Simulation summary

When Ta3MoGeP3 (Amm2) is calculated with PET-OMAD-S (machine-learned potential) (remark: without LO-TO splitting), the highest-frequency Γ mode without LO–TO splitting is 389 cm⁻¹.

When Mg3V2O8 (Cmce) (+1.5% biaxial strain in the (100) plane) is calculated with DSH, the calculated bandgap energy is 6.8 eV. Experimentally, unstrained Mg3V2O8 (Cmce) has an optical gap of 3.85 eV (fundamental absorption boundary, optical absorption).

When K3SbS3 (R3m) is calculated with PBEsol, the lowest ω_opt(Γ) (< 0 if imaginary) is 65.07 cm⁻¹, the average electronic part of the relative permittivity is 4.162, the directionally averaged long-wavelength refractive index is 2.040 and the optical anisotropy Δn (ne − no) is -0.212.

When Pd3Sn2S2 (R-3m, no. 166) is calculated with HSE06, the calculated bandgap energy is 0.0 eV.

We ran PBEsol on AgCuAl2 (I-4m2, no. 119) (on the lattice of AgCuZn2) and found that its density of states within about 0.2 eV of the Fermi energy is 0.348 states/eV per atom, its average Fermi velocity is 9.008 10⁵ m/s, its Drude ħω_p (rms average over x, y and z) is 7.814 eV, its ħω_p,ab is 8.123 eV, its intraband plasma frequency ωp (E ∥ c) is 7.155 eV and its ρ × λ (directional average) is 8.261 10⁻¹⁶ Ω m².

We ran PBEsol on CaLaPdZn2 (Imm2, no. 44) (+1.2% biaxial strain in the (100) plane) and found that its density of states within about 0.2 eV of the Fermi energy is 0.688 states/eV per atom, its ΔE vs. the undeformed cell is 2.023 meV per atom and its average in-plane normal stress (+ tensile, − compressive) is 1.161 GPa.

When MgZr3N (Pmmm, no. 47) (-3.6% biaxial strain in the (100) plane) is calculated with PET-OMAD-S (machine-learned potential), the ΔE vs. the undeformed cell is 32.42 meV per atom and the average in-plane normal stress (+ tensile, − compressive) is -8.334 GPa.

We ran r2SCAN on Ba3NF3 (P21/m, no. 11) (remark: doubtful) and found that its harmonic mean of the directional hole effective masses is 3.060 m_0.

We ran PET-OMAD-S (machine-learned potential) on Sn5Si7 (Cm, no. 8) and found that its formation energy from the elements is 0.2 eV/atom.

We ran PBEsol on Nb5Ga (P2/m, no. 10) (-0.75% uniaxial strain along [100]) (remark: doubtful: it relaxed to a cell whose proportions differ from the given one's by over 8%) and found that its lowest ω_opt(Γ) (< 0 if imaginary) is 97.55 cm⁻¹.

When TiMo3 (P4/mmm) is calculated with LDA, the density of states within about 0.2 eV of the Fermi energy is 0.730 states/eV per atom, the average Fermi velocity is 5.966 10⁵ m/s and the total energy with respect to the Immm structure is 32.56 meV per atom.

We ran LAK on zinc-blende GaSb (F-43m) (+0.8% biaxial strain in the (111) plane) and found that its ΔE vs. the undeformed cell is 1.578 meV per atom and its average in-plane normal stress (+ tensile, − compressive) is 0.885 GPa.

We ran SCAN+rVV10 on NiMn (R-3m, no. 166) and found that its cell volume per atom is 12 Å³/atom. Experiment gives NiMn (P4/mmm) a volume of 11.89 Å³/atom (diffraction).

We ran r2SCAN on CsMg4As3 (P4/mmm) and found that its lowest ω_opt(Γ) (< 0 if imaginary) is 41.70 cm⁻¹, its mean phonon thermal conductivity κph at a temperature of 300 K is 2.565 W/(m K), its κL perpendicular to c at room temperature is 3.438 W/(m K) and its directionally averaged lattice thermal conductivity at room temperature without isotope scattering is 2.630 W/(m K).

We ran BEEF-vdW on Cd3BeS2Te2 (R3m, no. 160) and found that its formation energy from the elements is -0.5 eV/atom.

We ran AM05 on Ga3B4P7 (I-4m2, no. 119) and found that its electron band mass is 0.34 m_0.

We ran DD-RSH-CAM on Be3ZnSe4 (P-43m, no. 215) (at 2.5 GPa) and found that its calculated bandgap energy is 4.0 eV.

When Sr6ZrO8 (Fm-3m, no. 225) (+1.5% uniaxial strain along [111]) is calculated with r2SCAN, the lowest ω_opt(Γ) (< 0 if imaginary) is 66.53 cm⁻¹, the average electronic part of the relative permittivity is 3.384, the directionally averaged long-wavelength refractive index is 1.840 and the optical anisotropy Δn (ne − no) is 0.007.

We ran PET-OMat-S (machine-learned potential) on V4GaSnC2 (P-6m2, no. 187) (on the lattice of V4GaGeC2) and found that its lowest ω_opt(Γ) (< 0 if imaginary) is 94.94 cm⁻¹.

We ran PBEsol on CsLiS (P4/nmm) and found that its calculated bandgap energy is 2.5 eV.

When LaIr2Al3 (P6/mmm, no. 191) is calculated with LAK, the cell volume per atom is 18 Å³/atom.

When Hf2TiNi (P4mm) is calculated with MACE-MPA-0 (machine-learned potential), the elastic stiffness c44 is 47.83 GPa, the Voigt-Reuss-Hill Poisson ratio ν_VRH is 0.350, the vL (polycrystal) is 3.942 km/s, the shear sound speed (polycrystalline) is 1.891 km/s and the ΘD (elastic) is 242.9 K.

We ran PBEsol on ScRhPtIn (I-4m2) and found that its resistivity ρ at 300 K is 8 μΩ cm.

When V3C2N (Immm) is calculated with PBEsol, the lowest ω_opt(Γ) (< 0 if imaginary) is 108.1 cm⁻¹.

We ran HSE06 on IrPt3Rh4 (R-3m, no. 166) and found that its calculated bandgap energy is 0.0 eV.

When ordered Ba0.5Ca0.5N2 (C2, no. 5) (-3% biaxial strain in the (001) plane) is calculated with WC, the density of states within about 0.2 eV of the Fermi energy is 0.459 states/eV per atom, the ΔE vs. the undeformed cell is 8.294 meV per atom and the average in-plane normal stress (+ tensile, − compressive) is -2.960 GPa.

When Pb4CdSTe4 (R3m, no. 160) is calculated with PET-OMAD-S (machine-learned potential) (remark: doubtful), the mean phonon thermal conductivity κph at a temperature of 300 K is 0.885 W/(m K), the κL perpendicular to c at room temperature is 0.846 W/(m K), the κph ∥ c at room temperature is 0.963 W/(m K) and the directionally averaged lattice thermal conductivity at room temperature without isotope scattering is 0.886 W/(m K).

We ran PET-OMat-S+D3(BJ) (machine-learned potential) on Cs2Te (Fm-3m) and found that its cell volume per atom is 58 Å³/atom.

We ran SevenNet-0 (machine-learned potential) on H4NF (P-43m, no. 215) (+3% shear strain between [110] and [001]) and found that its ΔE vs. the undeformed cell is -0.006 meV per atom and its shearing stress (τ) is 0.005 GPa.

When WSe3 (Pm-3m, no. 221) is calculated with HSE12, the calculated bandgap energy is 0.0 eV.

We ran EV93 on SiGe3O8 (P-4) (+2.4% biaxial strain in the (001) plane) and found that its calculated bandgap energy is 4.6 eV.

We ran SOGGA on CsNa2Bi (Fm-3m, no. 225) and found that its vL (polycrystal) is 2.469 km/s, its shear sound speed (polycrystalline) is 1.399 km/s and its ΘD (elastic) is 144.2 K.